LDA run on ordered SnS0.25Se0.75 (Pm) finished: computed band gap E_g = 0.49 eV; vs measured: SnS0.25Se0.75 (alloy, Pnma): band gap 0.99 eV (77 K)
PBEsol run on GaCo2Fe (Cmmm), under biaxial strain of +1% in the (001) plane finished: computed band gap E_g = 0.00 eV; vs measured: unstrained GaCo2Fe (Fm-3m): band gap 0 eV (metallic, no gap)
HSE06@PBE run on BiTlRb2Cl6 (Fm-3m) finished: computed band gap E_g = 2.38 eV
PBEsol run on Sr2H2ClBr (P4mm), +6.75% shear strain between [110] and [001] finished: computed band gap E_g = 3.66 eV
GW (G0W0 from PBE) run on tetragonal ZrO2, -1% uniaxial strain parallel to [001] finished: computed band gap E_g = 5.44 eV; vs measured: unstrained ZrO2 (tetragonal, P42/nmc): band gap 5.78 eV (direct)
HSE06 run on BiLiO3 (P2_1/c), fixed LiNbO3 cell finished: computed band gap E_g = 2.13 eV; vs measured: unstrained BiLiO3 (Pccn): optical gap 1.8 eV (diffuse reflectance)
PBEsol run on SnGeTe2 (Cm), +1.2% shear strain between [001] and [010] finished: computed band gap E_g = 0.18 eV
r2SCAN run on Zr2PbCaO6 (P4/mmm) finished: computed band gap E_g = 3.25 eV
HSE06@PBE run on perovskite MgGeO3 (Pnma), -1.5% uniaxial strain parallel to [001] finished: computed band gap E_g = 4.78 eV; vs measured: unstrained MgGeO3 (Pbca): optical gap 5.68 eV (polycrystal, 295 K, diffuse reflectance)
HSE06@PBE run on Cs4CdPb3Br12 (Im-3m), +1.2% biaxial strain in the (001) plane finished: computed band gap E_g = 2.21 eV
LDA run on Au7InO4 (C2/m), under biaxial strain of +3% in the (100) plane, other dimensions fixed finished: computed band gap E_g = 0.45 eV
GW (G0W0 from PBE) run on SnCdO2 (P4mm) finished: computed band gap E_g = 0.94 eV
LDA run on In2Ga2SeTe3 (Fmm2), at 4.5 GPa finished: computed band gap E_g = 0.00 eV
HSE06@PBE run on Ge4SSe3 (Pm) finished: computed band gap E_g = 1.36 eV; vs measured: GeS0.25Se0.75 (alloy, Pnma): band gap 1.27 eV (nanostructure, diffuse reflectance)
PBE run on L10 FeNi (P4/mmm), +0.8% uniaxial strain parallel to [001] finished: computed band gap E_g = 0.00 eV
rev-vdW-DF2 run on GaB3N3Sb (Pmm2), pressure: 2 GPa finished: computed band gap E_g = 0.00 eV